Ta2Sn (space group I4/mmm) was studied in MACE-MPA-0 (machine-learned potential), where its volume equals 18.9 Å³/atom.
Within PET-MAD-S 1.6 (machine-learned potential), PbGe2S2Se (space group Cmc2_1) is found to have a volume of 26.2 Å³/atom.
Al6PAs2Sb3 (space group P3m1) ((0001) plane strained biaxially by +0.75%) was studied in PBEsol, where its volume equals 25.8 Å³/atom.
Within rVV10, PtTe (space group R-3m) (-1.2% uniaxial strain along [1-100]) is found to have a volume of 24.4 Å³/atom. Experimentally, unstrained PtTe (R-3m) has a volume of 22.65 Å³/atom (diffraction).
Within r2SCAN, tetragonal barium dioxide (space group I4/mmm) (under uniaxial strain of +0.75% in the [110] direction) is found to have a volume of 16.7 Å³/atom. Experiment gives unstrained BaO2 (I4/mmm) a volume of 16.33 Å³/atom (diffraction).
PtPd3Mn4 (space group I4/mmm) (under uniaxial strain of -1.2% in the [100] direction) was studied in r2SCAN, where its volume equals 14.8 Å³/atom.
Pd2P (space group Fm-3m) was studied in HSE06, where its volume equals 15.2 Å³/atom.
Hf10ZnCd (space group I4/mmm) was studied in HSE06, where its volume equals 22.0 Å³/atom.
Within optPBE-vdW, cubic CaSiO3 perovskite (space group Pm-3m) is found to have a volume of 9.4 Å³/atom. Measurements on CaSiO3 (P-1) find a volume of 13.26 Å³/atom (diffraction).
Within PET-MAD-S 1.6+D3(BJ) (machine-learned potential), KTaF6 (space group Fm-3m) is found to have a volume of 23.2 Å³/atom.
RaPdO3 (space group P6_3mc) was studied in TM, where its volume equals 15.4 Å³/atom.
Within PBEsol, AgCuHgSiS4 (space group I-4) is found to have a volume of 20.1 Å³/atom.
Within PBEsol, BiSb3Nb4O16 (space group P1) (remark: doubtful: the cell isn't fully relaxed) is found to have a volume of 13.5 Å³/atom.
TiAgZnGa (space group P4mm) was studied in r2SCAN, where its volume equals 15.6 Å³/atom.
zinc silicon diarsenide (space group R3m) (at 6 GPa) was studied in LDA, where its volume equals 19.9 Å³/atom.
FeB-type TiSi (space group Pnma) was studied in HSE06, where its volume equals 14.6 Å³/atom.
ZrSnSe4 (space group P2/m) was studied in rVV10, where its volume equals 26.8 Å³/atom.
Within optB88-vdW, In2GaP3 (space group I-4m2) (at 1 GPa) is found to have a volume of 24.6 Å³/atom.
W3Te4 (space group P6_3/m) (under uniaxial strain of +3% in the [1-100] direction) was studied in LDA, where its volume equals 23.2 Å³/atom.
Within vdW-DF3-opt2, CsK2AsO4 (space group I-42m) (at 5 GPa) is found to have a volume of 17.9 Å³/atom.
Ni3Sb (space group P6_3/mmc) was studied in PBEsol, where its volume equals 12.4 Å³/atom. Experimentally, Ni3Sb (Pmmn) has a volume of 13.02 Å³/atom (diffraction).
YGa2AlN4 (space group I-4) was studied in r2SCAN, where its volume equals 12.6 Å³/atom.
Hf3TaN (space group Pm-3m) was studied in SevenNet-0 (machine-learned potential), where its volume equals 18.3 Å³/atom.
Within r2SCAN, Co8Al3C (space group P422) is found to have a volume of 11.3 Å³/atom.